DFT results

Co2LiSn (space group Fm-3m), on the lattice of Co2FeSn / HSE12s (remark: doubtful; without LO-TO splitting) / highest optical phonon frequency at Γ: 395 cm-1
InGaAlP₃ (space group P3m1, trigonal) / DD-RSH-CAM / computed band gap Eg: 1.97 eV
GeSiS₂Se₂ (space group C2, monoclinic) / PET-OMat-S (machine-learned potential) / B0: 18 GPa
Ca₂Bi₂O₇ (space group P-1, triclinic) / PBEsol / G_VRH: 18.14 GPa / Hill-averaged Young's modulus: 50.17 GPa / polycrystalline Poisson's ratio ν (Hill average): 0.383 / polycrystalline longitudinal sound velocity: 4.065 km/s / transverse elastic wave velocity in the polycrystal: 1.769 km/s
InAgSSe (space group R-3m, rhombohedral), using the YAgSSe cell parameters / PBEsol / density of states within about 0.2 eV of the Fermi energy: 0.274 states/eV per atom
LaAlTe2 (space group Pm) / r2SCAN+SOC / hole effective mass mh* harmonically averaged over directions: 0.185 m_0
Sb4Se3 (space group R-3m), +2% uniaxial strain along [1-100] / rev-vdW-DF2 (remark: without LO-TO splitting) / highest optical phonon frequency at Γ: 183 cm-1
Zr₃PdPtNiAl₃ (space group P-6, hexagonal) / PBEsol (remark: without LO-TO splitting) / highest optical phonon frequency at Γ: 311 cm-1
NaRuO3 (space group R-3c) / PBEsol+SOC / density of states within about 0.2 eV of the Fermi energy: 0.437 states/eV per atom / maximum spin magnetic moment on a single atom: 1.033 μB / maximum on-site orbital magnetic moment (absolute value): 0.019 μB
Al₂WO₆ (space group P-31m, trigonal) / HSE06 / computed minimum direct band gap: 4.272 eV
rubidium azide (space group P4/mmm, tetragonal) / PET-MAD-S 1.6 (machine-learned potential) / formation energy: -0.22 eV/atom [observed: RbN3 (I4/mcm): formation enthalpy = -0.2929 kJ/mol, or -0.0007589 eV/atom (thermochemical measurement)]
SrOsIrSe₆ (space group P312, trigonal) / HSE06 / elastic stiffness constant C33: 95.60 GPa / elastic stiffness constant C44: 43.40 GPa / polycrystalline Poisson's ratio ν (Hill average): 0.307 / polycrystalline longitudinal sound velocity: 4.197 km/s / transverse elastic wave velocity in the polycrystal: 2.213 km/s / Debye temperature from elastic constants: 260.4 K
Ga₃AlP₂Sb₂ (space group P3m1, trigonal) / HSE06 / volume: 24.5 Å³ per atom
HgPbSe2 (space group P-4m2), +3% biaxial strain in the (110) plane / PET-OMat-S (machine-learned potential) / total energy per atom referenced to zero strain: 3.599 meV per atom / mean biaxial stress (tension positive): 0.526 GPa
SnSi3 (space group R-3m) / MACE-MPA-0 (machine-learned potential) (remark: without LO-TO splitting) / highest optical phonon frequency at Γ: 427 cm-1
diphosphorus trisulfide (space group Pnma, orthorhombic) / evGW@r2SCAN / computed minimum direct band gap: 1.571 eV
Hf₂Ti₂CN₃ (space group P3m1, trigonal) / HSE06 / computed band gap Eg: 0.00 eV
In₂Ga₂Al₃As₇ (space group R3m, rhombohedral) / r2SCAN / lowest zone-center optical phonon frequency (negative if imaginary): 32.72 cm-1 / κl,avg (300 K): 19.62 W/mK / 300 K lattice thermal conductivity (LTC) transverse to the c axis: 24.22 W/mK / mean phonon thermal conductivity κph at room temperature, excluding phonon-isotope scattering: 19.74 W/mK
Ba2SSe (space group R3m) / r2SCAN (remark: without LO-TO splitting) / highest optical phonon frequency at Γ: 205 cm-1
KNaGe₂H₆ (space group Pm, monoclinic) / LDA / volume: 13.4 Å³ per atom
InB3N4 (space group P-43m) / LDA / lowest zone-center optical phonon frequency (negative if imaginary): 278.3 cm-1
AlSc₂In₂N₅ (space group Imm2, orthorhombic) / PET-OMat-S (machine-learned potential) (remark: without LO-TO splitting) / highest optical phonon frequency at Γ: 638 cm-1
Sr₂BiCl (space group R-3m, rhombohedral) / AM05 (remark: without LO-TO splitting) / highest optical phonon frequency at Γ: 137 cm-1
Ag₄Au₂TaNbS₈ (space group P-4m2, tetragonal) / r2SCAN-L / electron effective mass m*: 0.43 m_0
Ni5AuSn6 (space group R-3) / r2SCAN / lowest zone-center optical phonon frequency (negative if imaginary): 71.10 cm-1
InScSeTe2 (space group R-3m), on the lattice of BiScSeTe2 / rVV10 (remark: doubtful: the gap is so narrow that the bands may be crossed or inverted) / computed band gap Eg: 0.03 eV
MgZn₆Se₆Te (space group R3m, rhombohedral) / PBEsol / formation energy: -0.66 eV/atom
nickel pyroarsenate (space group C2/m, monoclinic), 15 GPa / mBEEF / volume: 10.6 Å³ per atom [observed: Ni2As2O7 (P1) at ambient pressure: volume = 11.44 Å³/atom (295 K, diffraction)]
C15 LaRh₂ / PBEsol / formation energy: -0.67 eV/atom
TlBiF4 (space group P4/mmm) / HSE06 / density: 7.563 g/cc / nearest-neighbor distance averaged over all atoms: 2.469 Å / unit cell dimension a: 4.007 Å / lattice constant c: 6.691 Å / average Tl-site bond length (8 nearest neighbors): 2.859 Å
VNi (space group Pm-3m, cubic) / PBEsol / density: 7.653 g/cc / nearest-neighbor distance averaged over all atoms: 2.491 Å / unit cell dimension a: 2.876 Å / average Ni-site bond length (8 nearest neighbors): 2.491 Å
InAlO₃ (space group R3m, rhombohedral), 12 GPa / PBEsol / computed band gap Eg: 2.52 eV